DFT (LDA) run on CeFeGe2 (space group Cmcm, orthorhombic) finished: formation enthalpy = -0.57 eV/atom
DFT (LDA) run on CsCdN3O6 (space group R3, rhombohedral) (remark: doubtful: it includes the strain energy of another functional's geometry) finished: formation enthalpy = -0.95 eV/atom
RPA@r²SCAN run on NaPtO6I (space group P312, trigonal) (remark: doubtful: it includes the strain energy of another functional's geometry) finished: formation enthalpy = -0.72 eV/atom
DFT (LDA) run on CdZn3Se2Te2 (space group R3m) (remark: doubtful: it includes the strain energy of another functional's geometry) finished: formation enthalpy = -0.23 eV/atom
DFT-r2SCAN run on epsilon1-Cu3Ge (space group Pmmn, orthorhombic), +2% uniaxial strain along [100], other dimensions held finished: average nearest-neighbour interatomic distance = 2.579 Å, minimum first-shell coordination distance d_min of Cu = 2.570 Å, longest Cu–neighbour distance in the first coordination sphere = 2.667 Å
r²SCAN0 run on AuGaSe2 (space group P-4m2, tetragonal) finished: theoretical minimum direct band gap = 0.791 eV
DFT-PBEsol run on Sn3VN (space group C2/m, monoclinic) (remark: doubtful: the cells may differ in a second way, such as a distortion that only some of them made, so their differences needn't come from the stated change) finished: formation enthalpy = -0.06 eV/atom
SevenNet-l3i5 (machine-learned potential) run on Ta3MoCo2Cu2 (space group P4mm, tetragonal) (remark: without LO-TO splitting) finished: highest optical phonon frequency at Γ = 258 1/cm
DFT-r2SCAN run on NbVCl6 (space group Fm-3m) finished: electronic density of states near the Fermi level (within about 0.2 eV) = 0.536 states/eV per atom, spin polarization around the Fermi energy = -99.30 %, maximum atom-resolved spin moment = 2.518 μ_B
GW (G0W0@r²SCAN) run on BaMn2F6 (space group P-31m), spins parallel finished: theoretical Eg = 5.84 eV
rVV10 run on Sc2SeTe2 (space group R-3m, rhombohedral), +1.6% biaxial strain in the (0001) plane finished: atomic volume = 28.7 A^3/atom
PBEsol+DMFT run on Hf6ZrTiAs2 (space group P4/mmm, tetragonal) finished: largest persistent d-electron local moment in the paramagnet = 0.252 μ_B, max. d-shell μ_inst = 1.639 μ_B, effective mass enhancement = 1.037
LAK run on NbSn2Se6 (space group C2/m, monoclinic), at 1.5 GPa finished: electronic density of states near the Fermi level (within about 0.2 eV) = 0.191 states/eV per atom
DFT-PBEsol run on La2TaPt4Si3 (space group P-4m2, tetragonal), on the lattice of Ca2TaPt4Si3 finished: compression modulus = 191 GPa
PET-OMAD-S+D3(BJ) (machine-learned potential) run on ordered Cd0.375Zn0.625Te (space group R3m, rhombohedral) finished: formation enthalpy = -0.28 eV/atom
DFT-r2SCAN run on In2Ga5N6Sb (space group R3m, rhombohedral) finished: electronic density of states near the Fermi level (within about 0.4 eV) = 0.099 states/eV per atom
DFT-r2SCAN run on Ag2FeCuP2O8 (space group P-4, tetragonal) finished: formation enthalpy = -1.58 eV/atom
N12 run on In2Ga5PSb6 (space group R3m, rhombohedral), +3.6% uniaxial strain along [0001] finished: atomic volume = 29.6 A^3/atom
DFT-r2SCAN run on CuInS2 (space group Fdd2, orthorhombic), I-42d order finished: atomic volume = 21.2 A^3/atom [experiment: CuInS2 (I-42d): volume = 21.04 Å³/atom (diffraction)]
DFT-r2SCAN run on Ag7Cu (space group Fm-3m) finished: atomic volume = 16.6 A^3/atom
SOGGA run on Sn3Sc2Se6 (space group P-31m, trigonal) finished: theoretical Eg = 0.24 eV
HSEsol+SOC run on CaPt4In2Sn (space group R-3m, rhombohedral) finished: atomic volume = 18.0 A^3/atom
DFT-PBEsol run on MnPd3Co3Pt (space group P4mm) finished: ρ = 11.89 g/cm3, average nearest-neighbour interatomic distance = 2.549 Å, a-axis length = 3.733 Å, cell parameter along the c axis = 7.475 Å, mean distance between the palladium site and the 12 closest atoms = 2.674 Å
PET-OMat-S+D3(BJ) (machine-learned potential) run on BiTe2Br4 (space group P-1) finished: formation enthalpy = -0.68 eV/atom